{"compound": "perovskite CsCdF3", "system": "(111)-plane biaxial strain: +3%", "method": "HSE06@PBE", "calculated VBM–CBM gap [eV]": 5.2}
{"compound": "trigonal Li2ZrF6", "system": "(0001)-plane biaxial strain: +0.5%", "method": "LDA", "calculated VBM–CBM gap [eV]": 6.7}
{"compound": "mixed-valence perovskite CsAuI3", "system": "+2.4% biaxial strain in (100), no Poisson relaxation", "method": "GGA-PBE", "calculated VBM–CBM gap [eV]": 0.8, "experimental value": "unstrained CsAuI3 (I4/mmm): band gap 1.06 eV (powder, optical absorption edge)"}
{"compound": "InGaSb2", "space_group": "P3m1", "system": "at 1.5 GPa", "method": "PBE+D3(BJ)", "calculated VBM–CBM gap [eV]": 0.0, "experimental value": "Ga0.5In0.5Sb (alloy, F-43m) at ambient pressure: band gap 0.43 eV"}
{"compound": "Hg2Zn2S3Se", "space_group": "P3m1", "system": "+2.4% biaxial strain in the (11-20) plane", "method": "LDA", "calculated VBM–CBM gap [eV]": 0.0}
{"compound": "CdZnSSe", "space_group": "P3m1", "method": "HSE06@PBE", "calculated VBM–CBM gap [eV]": 2.2, "experimental value": "Cd0.5Zn0.5S0.5Se0.5 (wurtzite, P63mc): band gap 2.43 eV (film, 300 K, optical transmission)"}
{"compound": "NaH6SeO6F", "space_group": "R3", "system": "on the lattice of NaH6TeO6F", "method": "r²SCAN", "calculated VBM–CBM gap [eV]": 3.6}
{"compound": "Zn2SeTe", "space_group": "#156", "system": "(0001)-plane biaxial strain: +3%", "method": "PBE+U", "calculated VBM–CBM gap [eV]": 0.6, "experimental value": "unstrained ZnSe0.5Te0.5 (alloy, F-43m): band gap 2.12 eV"}
{"compound": "MgCu2", "space_group": "#191", "method": "PBE+D3(BJ)", "calculated VBM–CBM gap [eV]": 0.0, "experimental value": "MgCu2 (Fd-3m): band gap 0 eV (metallic, no gap)"}
{"compound": "MnSe", "space_group": "#194", "system": "at 16 GPa", "method": "GGA-PBEsol", "remark": "not the ground state", "calculated VBM–CBM gap [eV]": 0.0, "experimental value": "MnSe (NaCl type, Fm-3m) at ambient pressure: band gap 2.5 eV"}
{"compound": "YAl3N4", "space_group": "#156", "method": "HSE06@PBE", "calculated VBM–CBM gap [eV]": 3.4}
{"compound": "TaMoN2", "space_group": "#187", "system": "at 6 GPa", "method": "GGA-PBEsol", "calculated VBM–CBM gap [eV]": 0.0}
{"compound": "ScSbSe2Te", "system": "two-dimensional (2D) nanosheet, +2% in-plane biaxial strain", "method": "TPSS", "calculated VBM–CBM gap [eV]": 0.6}
{"compound": "GaFe3O6", "space_group": "#146", "system": "cell parameters taken from InFe3O6", "method": "HSE06", "calculated VBM–CBM gap [eV]": 3.3}
{"compound": "In3GaTe4", "space_group": "#97", "system": "(001)-plane biaxial strain: +2.25%", "method": "MS2", "calculated VBM–CBM gap [eV]": 0.0}
{"compound": "TiSnS4", "space_group": "#119", "method": "rSCAN", "calculated VBM–CBM gap [eV]": 0.7}
{"compound": "In4GaSb5", "space_group": "#44", "system": "under uniaxial strain of -1.2% in the [001] direction", "method": "r²SCAN", "remark": "doubtful: the gap is so narrow that the bands may be crossed or inverted", "calculated VBM–CBM gap [eV]": 0.0, "experimental value": "unstrained Ga0.2In0.8Sb (alloy, F-43m): band gap 0.23 eV (polycrystal, 300 K, electrical and optical)"}
{"compound": "Cs2TiCl6", "space_group": "Fm-3m", "system": "at 4.5 GPa", "method": "PBE0", "calculated VBM–CBM gap [eV]": 4.2, "experimental value": "Cs2TiCl6 (Fm-3m): optical gap 2.54 eV (film, optical absorption onset)"}
{"compound": "HfGe5N8", "space_group": "#82", "method": "HSE06@PBE", "calculated VBM–CBM gap [eV]": 2.8}
{"compound": "Ba2TiSnO6", "space_group": "#123", "system": "(001)-plane biaxial strain: +3%", "method": "PBEsol0", "calculated VBM–CBM gap [eV]": 3.9}
{"compound": "Zn2SSe", "space_group": "#160", "method": "HSE06@PBE", "calculated VBM–CBM gap [eV]": 2.6}
{"compound": "CdZnSn2O6", "space_group": "#146", "system": "R3 ordering, 46% unlike pairs", "method": "HSE06@PBE", "calculated VBM–CBM gap [eV]": 2.9}
{"compound": "Li2In2Sn2Sb3As", "space_group": "Fmm2", "system": "on the lattice of Li2Ag2Sn2Sb3As", "method": "r²SCAN", "calculated VBM–CBM gap [eV]": 0.0}
{"compound": "WSnS4", "space_group": "#156", "method": "LDA", "calculated VBM–CBM gap [eV]": 0.0}